Computed values

SiO2 (space group C2)
functional: r²SCAN
computed smallest direct gap: 6.394 eV
experimental value: SiO2 (P42/mnm): optical gap 8.75 eV (single crystal, 290 K, optical absorption threshold)

IrRuCuAl (space group F4̄3m, no. 216)
functional: MACE-MPA-0 (machine-learned potential)
atomic volume: 13.4 Å³/atom

MgSr2Zn (space group P4/mmm)
functional: LDA
mean density of states in a window of roughly ±0.2 eV centred on E_F: 0.703 states/eV per atom
average v_F: 4.051 10⁵ m/s

HfZrV₂Ge₂ (space group I4mm, no. 107), lattice parameters set to HfZrNb₂Ge₂ values
functional: r²SCAN
remark: without LO-TO splitting
top zone-centre optical mode: 252 cm⁻¹

Au₃Pd (space group Pmm2, no. 25)
functional: LDA
remark: doubtful: it includes the strain energy of another functional's geometry
formation energy from the elements: -0.02 eV per atom
experimental value: Au3Pd (alloy, Fm-3m): formation enthalpy -32 kJ/mol, or -0.082 eV/atom (298 K, direct reaction calorimetry)

In2Ti2O7 (space group C2/m), -3% biaxial strain in the (001) plane, other dimensions held
functional: HSE06
computed smallest direct gap: 5.088 eV
strain energy: 28.54 meV per atom
average in-plane stress (tensile positive): -11.81 GPa

Sc₂BiSbO₈ (space group Cmmm, no. 65)
functional: PET-OMAD-S (machine-learned potential)
polycrystalline shear modulus in the Voigt-Reuss-Hill approximation: 80.07 GPa
Young's modulus (Voigt–Reuss–Hill average): 206.6 GPa
ν_H: 0.290
polycrystalline P-wave velocity: 6.638 km/s
S-wave velocity of the polycrystalline material: 3.611 km/s
Debye temperature (elastic): 518.7 K

K₂Ca₂SbBi (space group P4mm, no. 99)
functional: HSE06
effective mass of electrons: 0.20 m₀

ZrTaSi (space group I4/mmm, no. 139), [001], [100] shear strain component = +4.5%
functional: r²SCAN
mean density of states in a window of roughly ±0.2 eV centred on E_F: 0.481 states/eV per atom
strain energy: 10.52 meV per atom
τ_shear: 4.115 GPa

SnGe5S2Te4 (space group Cm), -1% uniaxial strain along [100]
functional: r²SCAN
remark: without LO-TO splitting
top zone-centre optical mode: 222 cm⁻¹

MgZn₃S₂Te₂ (space group Pm, no. 6)
functional: GGA-PBEsol
S-wave velocity of the polycrystalline material: 2.168 km/s
Debye temperature (elastic): 250.1 K

AuAg (space group P-6m2)
functional: PET-OMAD-S (machine-learned potential)
remark: without LO-TO splitting
top zone-centre optical mode: 143 cm⁻¹

Ca₂SiAl (space group Cmcm, no. 63)
functional: HSE12s
mean density of states in a window of roughly ±0.2 eV centred on E_F: 0.437 states/eV per atom

Sc₂SiGeSe₆ (space group R3, no. 146)
functional: r2SCAN+D3(BJ)
atomic volume: 24.5 Å³/atom

Hg2Zn3S5 (space group R3m)
functional: SevenNet-l3i5 (machine-learned potential)
formation energy from the elements: -0.50 eV per atom

Al₂Sn₂Se₃S (space group Fmm2, no. 42), -1.5% [010] uniaxial strain
functional: LDA
mean density of states in a window of roughly ±0.2 eV centred on E_F: 0.247 states/eV per atom
strain energy: 0.641 meV per atom
longitudinal stress in uniaxial tension (+) or compression (−): -0.613 GPa

K₄Se₃S (space group P3m1, no. 156)
functional: MACE-MPA-0 (machine-learned potential)
formation energy from the elements: -0.92 eV per atom

NiCoS₂ (space group R3̄m, no. 166)
functional: HSE06
net spin moment: 0.25 Bohr magnetons per atom

ScZrW₄ (space group F4̄3m, no. 216), (111)-plane biaxial strain: -2.25%
functional: r²SCAN
a-axis length: 7.553 angstrom
ρ: 13.45 g/cm3
mean nearest-neighbour distance: 2.794 angstrom
min. W–1NN distance: 2.627 angstrom
longest center-to-vertex distance in the W coordination polyhedron: 2.714 angstrom
strain component in the direction normal to (111): 2.004 %

Mn₄Fe₂GeSi (space group P4̄m2, no. 115), P = 4 GPa
functional: AM05
remark: doubtful
mean density of states in a window of roughly ±0.2 eV centred on E_F: 0.447 states/eV per atom
spin polarization ratio near the Fermi energy: 74.96 %
largest atomic spin magnetic moment: 2.559 μ_B

SnGe₉ (space group R3m, no. 160)
functional: HSE06
atomic volume: 24.1 Å³/atom

B₂ClBr₅ (space group Pm, no. 6), P = 2 GPa
functional: PET-MAD-S 1.6+D3(BJ) (machine-learned potential)
softest optical mode frequency at q = 0 (negative if unstable): 38.73 cm⁻¹

Ba2HfPtO6 (space group Fm-3m)
functional: MS0
orientationally averaged effective hole mass (harmonic average): 2.000 m₀

MgZnCd₂Te₄ (space group Cm, no. 8), (010)-plane biaxial strain: -3%
functional: LDA
atomic volume: 30.1 Å³/atom

Zr₄InAl (space group P6̄m2, no. 187)
functional: GGA-PBEsol
formation energy from the elements: -0.33 eV per atom

Ba2LaNbO6 (space group C2/m), -1% uniaxial strain along [010]
functional: mTASK
computed smallest direct gap: 4.522 eV

stannite-type Cu₂HgGeS₄
functional: r²SCAN
atomic volume: 19.9 Å³/atom
experimental value: volume 19.84 Å³/atom (diffraction)

Pb₃SiGe₄ (space group R3m, no. 160)
functional: r²SCAN
ρ: 6.947 g/cm3
mean nearest-neighbour distance: 2.586 angstrom
a-axis length: 3.883 angstrom
cell parameter along the c axis: 51.62 angstrom
⟨d_NN⟩ (Pb site, 4-fold coordination): 3.305 angstrom

CaIr₂BP (space group I4mm, no. 107)
functional: GGA-PBEsol
formation energy from the elements: -0.73 eV per atom

CoNi₃Pd₂ (space group P3m1, no. 156), lattice parameters set to CoNi₃Cu₂ values
functional: LAK
net spin moment: 0.76 Bohr magnetons per atom

In₃Ga₂Al₂N₇ (space group I4̄m2, no. 119)
functional: r²SCAN
formation energy from the elements: -0.62 eV per atom

In₃Al₂P₃As₂ (space group Imm2, no. 44)
functional: r²SCAN
formation energy from the elements: -0.49 eV per atom